Computed values

[DFT (PBEsol)] Zr7Ta8CrC16 in P-1: bulk modulus = 284 GPa
[r2SCAN meta-GGA] Sc7Ir2Te2 in Imm2: bulk modulus = 85 GPa
[r2SCAN meta-GGA] Li2PbGeS4 in I-42m: volume = 21.0 Å³/atom
[r2SCAN+rVV10] zinc blende CdTe (110) surface: semilocal electron affinity = 4.33 eV, semilocal ionisation energy = 5.51 eV; vs experiment: ionisation energy = 5.8 eV ((110) face); CdTe (F-43m): electron affinity = 4.28 eV
[r2SCAN meta-GGA] Hf3TaRu4 in P4/mmm: energy of formation = -0.73 eV/atom
[r2SCAN+rVV10] K2Zn2Se3 in C2/c, neutral vacancy on the Se sublattice: change of the net moment by a vacancy = 0.00 μB
[HSE06 hybrid DFT] TbTeI in Pmmn (remark: 4f levels left out): computed band gap = 1.92 eV
[HSE06+D3] Ag2InAlSe4 in I-4: net moment = 0.00 μB/atom
[HSE06 hybrid DFT] NaAsS2 in R-3: computed band gap = 3.21 eV; vs experiment: NaAsS2 (P21/c): band gap = 2.23 eV
[the study of adsorption in HSE06 (starting from r2SCAN+rVV10's structures)] Cu2ZnIn2S5 in Cm, (010) surface: adsorption energy of CO by HSE06 = -0.48 eV
[r2SCAN meta-GGA] Pb3Ti2O7 in I4/mmm (remark: or more): electron mass in the heaviest direction = 50 mₑ
[r2SCAN meta-GGA] Ca2Cu2HfS5 in C2/m: bulk modulus = 65 GPa